Experiment gives LiCu2O2 (Pnma) an ordered moment of 0.85 μB (orthorhombic, for Cu, NMR and neutron diffraction).
Task: estimate the HSE06 result for LiCu2O2 (Pnma).
Answer: max. abs. magnetic moment per Cu atom (within atomic spheres) 0.70 μB and max. abs. magnetic moment per O atom (within atomic spheres) 0.15 μB

Task: estimate the HSE06 result for SnCuNa₂Se₄ (#82).
Answer: max. abs. magnetic moment per Cu atom (within atomic spheres) 0.43 μB

Q: What does HSE06 give for ludwigite-type Ni$_{2}$AlO$_{2}$(BO$_{3}$)?
A: The max. abs. magnetic moment per Ni atom (within atomic spheres) is 1.70 μB and the max. abs. magnetic moment per O atom (within atomic spheres) is 0.12 μB.

Task: estimate the HSE06 result for ScVO2Br2 (Pmm2).
Answer: max. abs. magnetic moment per V atom (within atomic spheres) 1.56 μB

Q: What does HSE06 give for monoclinic magnesium iron tin fluoride (MgFeSnF$_{6}$) (C2)?
A: The max. abs. magnetic moment per Fe atom (within atomic spheres) is 3.43 μB.

Q: What does HSE06 give for SrCdCoF6 (P-31c)?
A: The max. abs. magnetic moment per Co atom (within atomic spheres) is 2.66 μB.

Task: estimate the HSE06 result for spiroffite (Mn$_{2}$Te$_{3}$O$_{8}$).
Answer: max. abs. magnetic moment per Mn atom (within atomic spheres) 4.19 μB

Q: What does HSE06 give for Cu2NiV3(PO4)6 (P1)?
A: The max. abs. magnetic moment per Ni atom (within atomic spheres) is 1.73 μB, the max. abs. magnetic moment per Cu atom (within atomic spheres) is 0.82 μB and the max. abs. magnetic moment per V atom (within atomic spheres) is 0.80 μB.